DFT results

At the MS2 level, BN (boron nitride) (#225) shows an energy of formation of 0.58 eV/atom. Measurements on BN (phase not stated) find a formation enthalpy of -254.4 kJ/mol (298 K).

According to DFT-PBEsol, Hf3ZrO8 (#38) (-0.75% (010) biaxial strain) has a lattice constant a of 3.534 Å, a lattice constant b of 7.163 Å, a lattice constant c of 10.21 Å, a density of 9.698 g/cm³, a mean distance to the nearest neighbour of 2.061 Å and a shortest distance from Hf to its first shell of neighbours of 2.053 Å.

At the revPBE level, AuCu5Sn6 (P-3m1) (+3% biaxial strain in the (10-10) plane) shows a calculated band gap of 0.00 eV.

At the PET-OMat-S+D3(BJ) (machine-learned potential) level, Ga4TeSe3 (#156) ((0001) plane strained biaxially by +1%, remaining dimensions unchanged) shows an energy relative to the unstrained cell of 1.709 meV/atom and a mean in-plane stress, positive in tension of 1.034 GPa.

At the DFT-PBE level, Y2Sc2Al3N7 (#166) (+2.4% (0001) biaxial strain) shows a calculated smallest direct gap of 1.394 eV.

According to hybrid DFT (HSE06), Li2TaSbO6 (P4/m) has a calculated band gap of 3.11 eV.

According to DFT-PBE, Co2HfPt2 (#139) has an energy of formation of -0.38 eV/atom.

At the DFT-PBEsol level, Sn2ZrGeS4Se4 (#5) shows a calculated band gap of 1.24 eV.

According to HSE06@PBE, SnGeSi2O8 (#5) (+1.5% (001) biaxial strain) has a calculated smallest direct gap of 5.154 eV.

According to SCAN, BaPd2CSe (#99) (-1% (100) biaxial strain) has a density of states within about 0.2 eV of the Fermi level of 0.328 states/eV per atom.

At the DFT-PBEsol level, SrPbTi2O6 (#225) (remark: without LO-TO splitting) shows a top optical phonon of 816 cm-1.

According to DFT-PBEsol, In3PAs2 (#156) has a bulk modulus of 59 GPa.

At the EAM (force field) level, AuAg (#187) shows a shear modulus (Hill average) of 34.70 GPa, a Young's modulus (Hill average) of 95.99 GPa, an energy relative to the CuPt type structure of 0.270 meV/atom, a Poisson's ratio (Hill average) of 0.383, a longitudinal speed of sound in a polycrystal of 3.491 km/s and a transverse speed of sound in a polycrystal of 1.520 km/s.

According to DFT-PBEsol, Zn2Mn3O5 (I4/mmm) (on the lattice of Cd2Mn3O5) has a density of states within about 0.2 eV of the Fermi level of 0.172 states/eV per atom, a spin polarisation near the Fermi level of 74.42 % and a largest spin moment on one atom of 4.465 μB.

According to DFT-PBE, BaSrHf2O6 (#121) (-2% (110) biaxial strain) has a volume of 14.1 Å³/atom.

According to DFT-PBE, B20 cobalt monosilicide (remark: doubtful) has an elastic constant C12 of 145.5 GPa, a Poisson's ratio (Hill average) of 0.274 and a longitudinal speed of sound in a polycrystal of 7.516 km/s. In experiments on it, the C12 is 133.2 GPa (single crystal, 6.5 K, sound velocities).

At the DFT-PBE level, NiAgCu2 (#160) (-2% strain applied along the [0001] axis) shows a mean transverse strain of 0.590 %.

According to PET-MAD-S 1.6+D3(BJ) (machine-learned potential), GaScAl2O6 (#146) has a volume of 9.5 Å³/atom.

According to DFT (r2SCAN), In2PAs (#115) has a lowest optical phonon at the zone centre (negative if imaginary) of 60.73 cm⁻¹.

According to DFT (LDA), RuPt (#123) (+1.6% (001) biaxial strain) has a volume of 14.0 Å³/atom.

At the MACE-MPA-0 (machine-learned potential) level, CuZn2GaSe4 (R3m) (-1% biaxial strain in the (0001) plane) shows a volume of 23.4 Å³/atom.

At the PBE0 level, InGaAs2 (#156) (+0.8% (0001) biaxial strain) shows a calculated band gap of 0.37 eV. As measured, Ga0.5In0.5As (alloy, F-43m) has a band gap of 0.72 eV (polycrystal, 300 K, direct, n = 5e16 to 2.5e18 cm-3, photoconductivity).

According to DFT-PBEsol, CaPb3 (#221) has a lattice constant a of 4.866 Å, a density of 9.534 g/cm³ and a mean distance to the nearest neighbour of 3.441 Å. Experiment gives CaPb3 (Pm-3m) a = 4.901 Å (Cu3Au type, at 75.2 at.% Pb).

According to PET-MAD-S 1.6 (machine-learned potential), FeNiB2 (#31) (+2.4% (001) biaxial strain) has a volume of 8.0 Å³/atom.

According to MACE-MPA-0 (machine-learned potential), RuFe2Pt (#123) (remark: not the ground state) has an energy of formation of 0.06 eV/atom.

According to PET-OMAD-S+D3(BJ) (machine-learned potential), Ba3SnS5 (#140) (+3% (001) biaxial strain) has a volume of 27.1 Å³/atom.

At the DFT (LDA) level, 2H-tungsten(IV) selenide shows a static permittivity of 13.1. Experimentally, WSe2 (P63/mmc) has a static permittivity of 16 (in the basal plane).

According to PBE0@PBE, Sn3SiO8 (C2) has a calculated band gap of 3.77 eV.

At the PW91 level, Ta2Nb2WP5 (#166) (remark: doubtful: it includes the strain energy of another functional's geometry) shows an energy of formation of -0.35 eV/atom.

At the PET-OMAD-S (machine-learned potential) level, Ta4MoC5 (#12) shows a lowest optical phonon at the zone centre (negative if imaginary) of -50.33 cm⁻¹.

According to DFT-PBEsol, hexagonal WC (P-6m2) (on the lattice of WN) has a density of states within about 0.2 eV of the Fermi level of 0.131 states/eV per atom.

According to DFT-PBEsol, a nanosheet of InBiSTe2 (remark: doubtful) has an electron affinity of 4.93 eV.